Computed values

Sc₄SbTe₄ [C2/m] (-2% uniaxial strain along [001]) was studied in HSE06, where its D(E) averaged from about 0.2 eV below to about 0.2 eV above E_F equals 0.271 states/eV per atom, its strain energy equals 2.208 meV/atom and its uniaxial tensile stress (negative in compression) equals -1.300 GPa. Within HSE06, Rh₃Ru [I4/mmm] is found to have a D(E) averaged from about 0.2 eV below to about 0.2 eV above E_F of 0.886 states/eV per atom and a ⟨v_F⟩ of 6.288 10⁵ m/s. Within PBEsol, Cd₃ZnSr₂Ge₂Si₂ [C2] is found to have a D(E) averaged from about 0.2 eV below to about 0.2 eV above E_F of 0.282 states/eV per atom. Within r2SCAN+SOC, PdCa₂Ge [Amm2] is found to have a D(E) averaged from about 0.2 eV below to about 0.2 eV above E_F of 0.557 states/eV per atom and a ⟨v_F⟩ of 4.024 10⁵ m/s. Within vdW-DF3-opt1, Mg4AuGa [I422] (on the lattice of Mg4CuGa) is found to have a D(E) averaged from about 0.2 eV below to about 0.2 eV above E_F of 0.384 states/eV per atom. Cu₂VTiGe₄ [P4mm] was studied in PBEsol, where its D(E) averaged from about 0.2 eV below to about 0.2 eV above E_F equals 0.309 states/eV per atom, its VRH shear modulus G equals 85.18 GPa, its VRH Young's modulus equals 212.2 GPa, its c11 equals 231.2 GPa, its c12 equals 108.3 GPa and its c13 equals 90.78 GPa. Within r2SCAN+rVV10+SOC, Si5Ge3Sn2 [R3m] is found to have a D(E) averaged from about 0.2 eV below to about 0.2 eV above E_F of 0.049 states/eV per atom. Within PBEsol, CdZn₃Cu₂Ru₂ [Fmmm] (+2% biaxial strain in the (001) plane) is found to have a D(E) averaged from about 0.2 eV below to about 0.2 eV above E_F of 0.472 states/eV per atom, a strain energy of 8.556 meV/atom and an average in-plane stress (tensile positive) of 4.718 GPa. Al₃CoAg₂ [P4/mmm] was studied in HSE06, where its D(E) averaged from about 0.2 eV below to about 0.2 eV above E_F equals 0.127 states/eV per atom, its spin polarisation of the electronic states near the Fermi level equals 3.33 % and its largest local magnetic moment (spin contribution) equals 1.286 μB. Within r2SCAN, ZnIrSr₂ [Amm2] is found to have a D(E) averaged from about 0.2 eV below to about 0.2 eV above E_F of 0.441 states/eV per atom, a ⟨v_F⟩ of 4.629 10⁵ m/s, a directionally averaged bare plasma frequency of 3.413 eV and a ρ_0λ averaged over transport directions of 23.73 10⁻¹⁶ Ω m². ZnRh₂Ba [R-3m] was studied in r2SCAN, where its D(E) averaged from about 0.2 eV below to about 0.2 eV above E_F equals 0.590 states/eV per atom, its ⟨v_F⟩ equals 2.499 10⁵ m/s, its directionally averaged bare plasma frequency equals 2.238 eV, its ħω_p,ab equals 2.607 eV, its ρ_0λ averaged over transport directions equals 29.68 10⁻¹⁶ Ω m² and its ρλ perpendicular to the c-axis equals 20.80 10⁻¹⁶ Ω m². Al₄Cu₂CoIr [Cmm2] was studied in r2SCAN, where its D(E) averaged from about 0.2 eV below to about 0.2 eV above E_F equals 0.086 states/eV per atom. As measured, unstrained InCu4Mn (P63mc) has an ordered moment of 4.5 μB (for Mn, at 22 K, by neutron diffraction). InCu₄Mn [F-43m] (+2% uniaxial strain along [110]) was studied in SCAN+rVV10, where its D(E) averaged from about 0.2 eV below to about 0.2 eV above E_F equals 0.312 states/eV per atom, its spin polarisation of the electronic states near the Fermi level equals 27.04 % and its largest local magnetic moment (spin contribution) equals 4.166 μB. PbSn₄GeSi₂ [Cm] (+3% biaxial strain in the (001) plane) was studied in BEEF-vdW, where its D(E) averaged from about 0.2 eV below to about 0.2 eV above E_F equals 0.184 states/eV per atom, its strain energy equals 11.56 meV/atom and its average in-plane stress (tensile positive) equals 1.852 GPa. Nb3Pd [Pm-3n] was studied in PBEsol, where its D(E) averaged from about 0.2 eV below to about 0.2 eV above E_F equals 1.236 states/eV per atom, its VRH shear modulus G equals 74.82 GPa, its VRH Young's modulus equals 199.8 GPa, its c11 equals 364.4 GPa, its c12 equals 120.9 GPa and its c44 equals 53.42 GPa. Within LDA, Ru₃Sb₂ [P-3m1] is found to have a D(E) averaged from about 0.2 eV below to about 0.2 eV above E_F of 0.843 states/eV per atom. ZrHfSe₂Te₂ [P3m1] was studied in LDA, where its D(E) averaged from about 0.2 eV below to about 0.2 eV above E_F equals 0.273 states/eV per atom. In₃Mo₂Sb [Fmm2] was studied in AM05, where its D(E) averaged from about 0.2 eV below to about 0.2 eV above E_F equals 0.460 states/eV per atom. Within r2SCAN, PdIn [P6₃/mmc] is found to have a D(E) averaged from about 0.2 eV below to about 0.2 eV above E_F of 0.331 states/eV per atom and a ⟨v_F⟩ of 9.784 10⁵ m/s. Ti2NbBi [P4/mmm] was studied in HSE12s, where its D(E) averaged from about 0.2 eV below to about 0.2 eV above E_F equals 0.690 states/eV per atom, its ⟨v_F⟩ equals 3.798 10⁵ m/s, its VRH shear modulus G equals 68.52 GPa, its VRH Young's modulus equals 176.0 GPa, its c11 equals 220.2 GPa and its c12 equals 96.95 GPa. W₆B₃C [Amm2] was studied in MS-B86bl, where its D(E) averaged from about 0.2 eV below to about 0.2 eV above E_F equals 0.486 states/eV per atom. AlGa₃N₃As [Pm] (-1.2% biaxial strain in the (001) plane) was studied in r2SCAN, where its D(E) averaged from about 0.2 eV below to about 0.2 eV above E_F equals 0.045 states/eV per atom, its strain energy equals 3.571 meV/atom and its average in-plane stress (tensile positive) equals -3.521 GPa. Within r2SCAN+SOC, AuNb₂B₂ [Cmmm] is found to have a D(E) averaged from about 0.2 eV below to about 0.2 eV above E_F of 0.347 states/eV per atom. RhZn₆Ti [Fm-3m] was studied in PBEsol (remark: doubtful), where its D(E) averaged from about 0.2 eV below to about 0.2 eV above E_F equals 0.664 states/eV per atom. Within HSE06, InVTiC [P-3m1] is found to have a D(E) averaged from about 0.2 eV below to about 0.2 eV above E_F of 0.473 states/eV per atom. Al₃CoTi₂ [R-3m] was studied in r2SCAN, where its D(E) averaged from about 0.2 eV below to about 0.2 eV above E_F equals 0.853 states/eV per atom. RuB [P-6m2] was studied in HSE06, where its D(E) averaged from about 0.2 eV below to about 0.2 eV above E_F equals 0.200 states/eV per atom and its ⟨v_F⟩ equals 8.819 10⁵ m/s. Within PBEsol, TaBa₂O₄ [I4/mmm] (at 4 GPa) is found to have a D(E) averaged from about 0.2 eV below to about 0.2 eV above E_F of 0.283 states/eV per atom. Within HSE06, Sn3Pb2Si3 [Amm2] (at 3 GPa) is found to have a D(E) averaged from about 0.2 eV below to about 0.2 eV above E_F of 0.051 states/eV per atom. AlMo₅ [Cmmm] (on the lattice of Nb5Al) was studied in HISS, where its D(E) averaged from about 0.2 eV below to about 0.2 eV above E_F equals 0.688 states/eV per atom. Hf2TiMnAl3 [P6mm] (+1% uniaxial strain along [11-20]) was studied in r2SCAN+rVV10 (remark: doubtful), where its D(E) averaged from about 0.2 eV below to about 0.2 eV above E_F equals 0.469 states/eV per atom, its spin polarisation of the electronic states near the Fermi level equals 38.87 %, its largest local magnetic moment (spin contribution) equals 3.396 μB, its strain energy equals 0.898 meV/atom and its uniaxial tensile stress (negative in compression) equals 1.723 GPa. Within WC, PtLaGe₃ [I4mm] is found to have a D(E) averaged from about 0.2 eV below to about 0.2 eV above E_F of 0.282 states/eV per atom.